DFT results

Task: estimate the DFT (PBEsol) result for BaAu₂In₂ (space group I4/mmm).
Answer: computed bandgap 0.00 eV

Q: What does PET-OMAD-S+D3(BJ) (machine-learned potential) give for 3R-MoSe₂ (+0.75% axial strain in the [11-20] direction)?
A: The cell volume per atom is 18.7 Å³ per atom.

Task: estimate the PET-MAD-S 1.6 (machine-learned potential) result for Zn₂SeTe (space group P3m1).
Answer: lowest ω_opt(Γ) (< 0 if imaginary) 29.88 cm⁻¹

Q: What does r2SCAN meta-GGA give for LaCuS₂ (space group P3m1) (at 1 gigapascals)?
A: The volume strain εV is -1.427 %.

Q: What does sX-LDA give for zinc-blende GaSb (space group F-43m) (-1.2% biaxial strain in the (111) plane)?
A: The computed smallest direct gap is 0.505 eV.
In experiments on unstrained GaSb (zinc blende, F-43m), the band gap is 0.72 eV (300 K, optical absorption).

Q: What does GW (G₀W₀@r2SCAN) give for LaYNb₂O₈ (space group I-4)?
A: The computed smallest direct gap is 5.976 eV.

Q: What does r2SCAN meta-GGA give for Ba2PtH4 (space group I4/mmm) (on the lattice of Sr2PtH4)?
A: The ε(0) is 11.8.

Q: What does r2SCAN meta-GGA give for AlGeP (space group P3m1)?
A: The lowest ω_opt(Γ) (< 0 if imaginary) is 75.76 cm⁻¹, the lattice thermal conductivity at 300 K, averaged over x, y and z is 46.35 W/mK, the lattice thermal conductivity perpendicular to the c axis at 300 K is 53.92 W/mK, the lattice thermal conductivity in the c direction at 300 K is 31.23 W/mK and the Tr(κL)/3 at 300 K with zero isotopic mass variance is 50.10 W/mK.

Q: What does r2SCAN meta-GGA give for NaLiIn₂Te₄ (space group I-4) (strained +1.5% in shear between [001] and [100])?
A: The ε(0) is 8.7.

Q: What does PET-OMAD-S (machine-learned potential) give for Hf₂AuCu (space group P4/mmm)?
A: The lowest ω_opt(Γ) (< 0 if imaginary) is 82.21 cm⁻¹.

Q: What does r2SCAN meta-GGA give for Cs₂KRhCl₆ (space group Fm-3m)?
A: The cell parameter a is 10.65 Å, the D_calc is 3.414 g/cc and the mean nearest-neighbour distance is 2.701 Å.

Task: estimate the optB88-vdW result for Mg₃ZrIr₄ (space group Im-3m).
Answer: formation energy per atom -0.64 eV atom⁻¹

Task: estimate the GLLB-SC result for BeZn₃S₂Se₂ (space group Amm2).
Answer: electron effective mass 0.21 m0

Q: What does DFT-LDA give for NaN₃ (space group I4/mcm)?
A: The elastic tensor component C13 is 12.37 GPa, the elastic tensor component C33 is 68.94 GPa, the elastic tensor component C44 is 13.96 GPa, the ν_VRH is 0.260, the polycrystalline P-wave velocity is 5.656 km s⁻¹ and the shear sound speed (polycrystalline) is 3.221 km s⁻¹.

Q: What does r2SCAN meta-GGA give for CuIrSiS₄ (space group Imma)?
A: The formation energy per atom is -0.67 eV atom⁻¹.

Task: estimate the HSE06 hybrid DFT result for RuNiCuAl2 (space group I4mm).
Answer: electronic density of states near the Fermi level (within about 0.2 eV) 0.289 states/eV per atom

Task: estimate the OFR2 result for TiWV₂Ge₂ (space group P4mm).
Answer: electronic density of states near the Fermi level (within about 0.2 eV) 0.595 states/eV per atom

Task: estimate the WC result for TaNbCo2Si2 (space group P-4m2) (remark: without LO-TO splitting).
Answer: highest-frequency Γ mode without LO–TO splitting 377 cm⁻¹

Q: What does MACE-MPA-0 (machine-learned potential) give for La₃YSc₄S₁₂ (space group Pm)?
A: The compression modulus is 73 GPa.

Task: estimate the DFT (PBEsol) result for Ca₂AuZn₃ (space group R-3m).
Answer: formation energy per atom -0.41 eV atom⁻¹

Task: estimate the HSE06 hybrid DFT result for W₃NbMo₂Ru₃Ni₃ (space group P-1).
Answer: computed bandgap 0.00 eV

Q: What does r2SCAN meta-GGA give for Ti₃SnC (space group Pm-3m) (remark: without LO-TO splitting)?
A: The highest-frequency Γ mode without LO–TO splitting is 615 cm⁻¹.

Task: estimate the HSE06 hybrid DFT result for VZn3 (space group Fm-3m) (remark: without LO-TO splitting).
Answer: highest-frequency Γ mode without LO–TO splitting 223 cm⁻¹

Task: estimate the M06 result for InGa₂AsSb₂ (space group Cm).
Answer: computed smallest direct gap 0.575 eV